DFT results

* full-Heusler Fe<sub>2</sub>MnSi: DFT (PBEsol) length of lattice vector a 5.523 Å; vs experimental value: a = 5.67 Å (polycrystal, 295 K, X-ray diffraction)
* spinel CdCr<sub>2</sub>Se<sub>4</sub>: optB86b-vdW length of lattice vector a 10.780 Å; vs experimental value: a = 10.755 Å (spinel)
* Pb7O4(BO3)Br3 [C2/c]: HSE06+D3 length of lattice vector a 15.987 Å, unit-cell parameter b 8.866 Å, length of lattice vector c 21.063 Å, angle β between lattice vectors a and c 97.53 deg
* Cs2AgBiBr6 [Fm-3m]: optB86b-vdW length of lattice vector a 11.269 Å; vs experimental value: a = 11.278 Å (cubic double perovskite, 300 K, neutron powder diffraction)
* RbTbSe<sub>2</sub> [R-3m]: r²SCAN+D4 length of lattice vector a 4.221 Å, length of lattice vector c 23.764 Å; vs experimental value: a = 4.22, c = 23.631 Å (153 K, X-ray diffraction)
* K<sub>2</sub>B<sub>4</sub>O<sub>7</sub> [P-1]: r2SCAN meta-GGA length of lattice vector a 6.505 Å, unit-cell parameter b 9.609 Å, length of lattice vector c 10.410 Å, angle β between lattice vectors a and c 77.35 deg, angle between the a and b axes 78.81 deg
* SbO2 [Pna21]: BEEF-vdW length of lattice vector a 5.582 Å, unit-cell parameter b 4.928 Å, length of lattice vector c 12.019 Å; vs experimental value: a = 5.456, b = 4.814, c = 11.787 Å (diffraction, on the paper's own axes)
* HoB<sub>2</sub> [P6/mmm]: vdW-DF2 length of lattice vector a 3.312 Å, length of lattice vector c 3.917 Å; vs experimental value: a = 3.283, c = 3.815 Å (polycrystal, powder X-ray diffraction)